NbScC₂ [No. 166] | r2SCAN-L | volume per atom 11.8 Å^3/atom
Ga3PAsSb [Cm] | PBEsol | calculated lowest direct bandgap 0.339 eV
HgZnPt₂Hf₂ [No. 12] | HSE06 | B0 166 GPa
ZnMg₃Si₂O₈ [No. 8], [001] axis strained uniaxially by +2% | r²SCAN | energy difference ΔE with respect to the unstrained lattice 3.281 meV per atom | uniaxial stress σ (positive in tension) 5.936 GPa
RhNiCu2 [Fm-3m], on the lattice of RhNiZn2 | HSE12 | density of states N(E) averaged over approximately EF ± 0.2 eV 0.346 states/eV per atom | spin polarization near the Fermi level -43.66 % | largest local magnetic moment (spin contribution) 1.577 Bohr magnetons
W3MoS4O4 [Pm], -1% uniaxial strain along [100] | r2SCAN+D3(BJ) | longest W bond length in the first coordination shell 2.067 angstrom | average Poisson strain 0.253 %
L10 PtNi [No. 123] | AM05 | density of states N(E) averaged over approximately EF ± 0.2 eV 1.588 states/eV per atom | ⟨vF⟩ 3.188 10⁵ m/s | spin polarization near the Fermi level -46.59 % | largest local magnetic moment (spin contribution) 0.707 Bohr magnetons; vs expt.: Ni0.5Pt0.5 (alloy, Fm-3m): ordered moment = 0.28 μB (for Ni, magnetic diffuse neutron scattering)
BAs [No. 166] | GW (G0W0@PBEsol) | calculated lowest direct bandgap 2.734 eV; vs expt.: BAs (zinc blende, F-43m): smallest direct gap = 4.12 eV (300 K, spectroscopic ellipsometry)
AlInBeSe₃S [No. 1] | HSE06 | hole effective mass (harmonic mean over directions) 0.533 m_e | ΔE_mix vs. I-4 BeInAlSe₄ and I-4 BeInAlS₄ 3.336 meV per atom
SnSe2 [P21] | PBEsol | volume per atom 31.3 Å^3/atom; vs expt.: SnSe2 (P-3m1): volume = 25.64 Å³/atom (diffraction)
TiSr₂O₄ [No. 55] | r2SCAN+rVV10 | calculated lowest direct bandgap 3.062 eV
PdCs₂H₄ [No. 136], [001] axis strained uniaxially by +3.6% | LDA | energy difference ΔE with respect to the unstrained lattice 1.127 meV per atom | uniaxial stress σ (positive in tension) 0.473 GPa
Ag₂CsFrTe₂ [No. 164] | HSE06 (remark: without LO-TO splitting) | highest phonon wavenumber at q = 0 (without LO–TO splitting) 125 cm-1
AlCu₂BS₄ [No. 82], biaxially strained by +0.8% in the (001) plane | SevenNet-0 (machine-learned potential) (remark: without LO-TO splitting) | highest phonon wavenumber at q = 0 (without LO–TO splitting) 549 cm-1
Al₈NiNb₂ [No. 123] | MACE-MPA-0 (machine-learned potential) | B0 129 GPa
RuMgAs [No. 189] | r²SCAN | enthalpy of formation -0.44 eV atom⁻¹